Computed values

compound  space group  case  theory  volume per atom [A^3/atom]  experimental value
trigonal CsKSbF₆  P3m1  -  HSE06  18.7  -
rock-salt SnTe  Fm-3m  +1% biaxial strain in the (111) plane  PBEsol+SOC  31.3  unstrained SnTe (Fm-3m): volume 31.55 Å³/atom (diffraction)